MgCdZn₂Te₄ (space group Cm) was studied in SevenNet-l3i5 (machine-learned potential), where its energy of formation equals -0.57 eV/atom.
In the lab, the (110) surface of GaSb (F-43m) shows an electron affinity of 4.06 eV (single crystal, (110) face, photoelectric threshold minus gap). Within PBE, the (110) surface of zinc-blende GaSb (space group F-43m) (6.6 Å film) is found to have an electron affinity of 4.47 eV.
The (010) surface of scotlandite (lead sulphite) (8.0 Å film) was studied in r²SCAN, where its ionization energy equals 6.17 eV.
Within PBE, the (100) surface of ordered Ta₀.₅Nb₀.₅C (space group C2/m) (15.7 Å film) is found to have a density of states within about 0.2 eV of the Fermi level of 0.381 states/eV per atom.
Within PBE+D3, the point defect S_Zn⁰ (site 5 of 6) in Zn₃S₂Se (space group P3m1) (36-atom cell, from the pure elements) (remark: doubtful: it includes the strain energy of another functional's geometry) is found to have a defect formation energy of 3.26 eV.
Within PBE, the (110) surface of W₂Cr₅ (space group C2/m) (12.0 Å film) (remark: doubtful: it includes the strain energy of another functional's geometry) is found to have a surface energy of 3.45 J/m2.
The point defect V_H⁰ (site 2 of 2) in wurtzite H₄NF (36-atom cell) was studied in r²SCAN, where its mean outward shift of the defect site's first shell of neighbours equals 0.610 Å and its largest shift of a host atom equals 0.610 Å.
Ga substituting for Ge in Ba2Ge (space group Pnma) (1 in 8) was studied in PBEsol, where its substitution energy equals 1.00 eV.
The (112̄0) surface of CuPt-ordered Ga₀.₅Al₀.₅As (6.0 Å film) was studied in HSE06@PBE, where its calculated smallest direct gap equals 1.101 eV.
Measurements on Y2Si2O7 (C2/m) find a = 6.873, b = 8.97, c = 4.718 Å (298 K, on the paper's own axes). β-YPS was studied in PBEsol, where its lattice constant a equals 6.854 Å, its lattice constant b equals 8.965 Å and its lattice constant c equals 4.740 Å.
Within PBE, ZrSnH₃ (space group Cmcm) is found to have a lattice constant a of 3.758 Å, a lattice constant b of 11.18 Å, a lattice constant c of 5.705 Å, a density of 5.902 g/cm³, a mean distance to the nearest neighbour of 1.969 Å and a mean distance from Sn to its 2 nearest neighbours of 1.938 Å.
Experiment gives TiO2 (anatase, I41/amd) an ionisation energy of 7.3 eV (valence band maximum relative to vacuum). The (100) surface of baddeleyite titanium(IV) oxide (14.1 Å film) was studied in HSEsol, where its ionization energy equals 8.71 eV.
Within WC, the point defect V_Ti⁰ in HfZrTi₂O₈ (space group C222) (36-atom cell, from the pure elements) (remark: doubtful: it includes the strain energy of another functional's geometry) is found to have a defect formation energy of 12.72 eV.
Within MACE-MPA-0 (machine-learned potential), Al₂InN₃ (space group Cmc2₁) is found to have a shear modulus (Hill average) of 93.14 GPa, a Young's modulus (Hill average) of 237.0 GPa, an energy of mixing from InN and AlN in the P63mc structure of 5.249 meV/atom, a Poisson's ratio (Hill average) of 0.272, a Vickers hardness (empirical estimate) of 14.06 GPa and a longitudinal speed of sound in a polycrystal of 7.860 km/s.
Within rev-vdW-DF2, a 2D form of iron diiodide (space group P3̄m1) (3 layers) (remark: not the ground state) is found to have a density of states within about 0.2 eV of the Fermi level of 1.104 states/eV per atom, a spin polarisation near the Fermi level of -96.73 % and a largest spin moment on one atom of 3.361 μB.
When BN (cubic, F-43m) is measured, the electron affinity is -0.3 eV. The (11-20) surface of w-BN (space group P63mc) (5.1 Å film) was studied in r²SCAN, where its electron affinity equals 2.27 eV.
CuAu-ordered In₀.₅Ga₀.₅Sb was studied in LDA, where its highest zone-centre vibration of the computed cell equals 204.3 cm⁻¹ and its energy of mixing from InSb and GaSb in the F-43m structure equals 15.49 meV/atom.
Within PBE, the point defect Mn_Zn⁰ in ZnMn₂Se₄ (space group I4₁/amd) (28-atom cell, from the pure elements) is found to have a defect formation energy of 0.54 eV.
The (110) surface of FeNiZnSn (space group P4mm) (6.4 Å film) was studied in PBE, where its density of states within about 0.2 eV of the Fermi level equals 0.719 states/eV per atom, its spin polarisation near the Fermi level equals -18.48 % and its largest spin moment on one atom equals 2.604 μB.
Within PBEsol, the (11-20) surface of TiTaC2 (space group R-3m) (4.6 Å film) is found to have a surface energy of 3.99 J/m2.
Bi2InSbTe6 (space group Cm) was studied in r2SCAN+D3(BJ), where its energy of formation equals -0.26 eV/atom.
In the lab, CoB (Pnma) shows a volume of 7.86 Å³/atom (diffraction). cobalt monoboride (space group Cmcm) was studied in SevenNet-l3i5 (machine-learned potential), where its volume equals 7.8 Å³/atom.
The (100) surface of Al₃NAs₂ (space group I4̄m2) (7.5 Å film) was studied in revTPSS (remark: doubtful: it includes the strain energy of another functional's geometry), where its surface energy equals 0.67 J/m2.
Within PBE, In2BrI (space group C2/m) is found to have a mean electron mass of 0.19 m_e.
The (010) surface of CoPtCu₅ (space group Cm) (5.2 Å film) was studied in PBEsol, where its net moment equals 0.27 μB/atom.
Within PBE, the point defect Cu_Ca in alpha-calcium dihydride (1 in 8) is found to have a substitution energy of 3.14 eV.
D022 VNi3 (space group I4/mmm) was studied in r²SCAN, where its density of states within about 0.2 eV of the Fermi level equals 0.608 states/eV per atom and its mean Fermi velocity equals 2.928 10⁵ m/s.
Within PBE, the (100) surface of ordered W₀.₅Mo₀.₅N (space group Imm2) (5.7 Å film) (remark: doubtful) is found to have a density of states within about 0.2 eV of the Fermi level of 0.355 states/eV per atom.
Within PET-MAD-S 1.6 (machine-learned potential), In₂Al₂Se₅S (space group C2) is found to have a volume of 22.5 Å³/atom.
A (101) slab of Th₂Ag (about 9 Å thick, with Au for the outermost Ag) was studied in r²SCAN, where its work function equals 3.25 eV.
The (111) surface of WCo3 (space group Pm-3m) (8.3 Å film) was studied in PBE, where its surface energy equals 2.65 J/m2.
Within RPBE, a neutral Si-on-Ge antisite (site 1 of 3) in Ge3Si (space group R-3m) (72-atom cell) is found to have a calculated widest gap near the Fermi level of 0.437 eV and a calculated gap between filled and empty levels of 0.437 eV.